First-principles data

## α-diplatinum silicide
GGA-PBE results
theoretical band gap: 0.00 eV

## trigonal ScGaN₂ (space group P3m1), +1.5% biaxial strain in the (0001) plane
GGA-PBE results
elastic strain energy: 4.058 meV per atom
average in-plane normal stress (+ tensile, − compressive): 3.264 GPa

## indium phosphide (InP), +0.75% biaxial strain in the (001) plane
LDA results
theoretical band gap: 0.35 eV
lab value: InP (F-43m): band gap 1.3 eV (p-type)

## rock-salt strontium sulfide (space group Fm3̄m), +0.75% biaxial strain in the (001) plane
HSE06@PBE results
theoretical band gap: 3.48 eV
lab value: unstrained SrS (Fm-3m): band gap 4.1 eV

## trigonal YAlN₂ (space group P3m1)
r²SCAN results
harmonic average of the effective mass of holes over crystal directions: 2.053 mₑ

## tetragonal ScAg₂ (space group I4/mmm)
r²SCAN results
remark: doubtful: it includes the strain energy of another functional's geometry
formation energy: -0.30 eV/atom

## rhombohedral ScAlN₂ (space group R3̄m)
GLLB-SC results
theoretical band gap: 2.33 eV

## c-boron nitride
r²SCAN+rVV10 results
volume per atom: 5.9 A^3/atom
lab value: volume 5.91 Å³/atom (diffraction)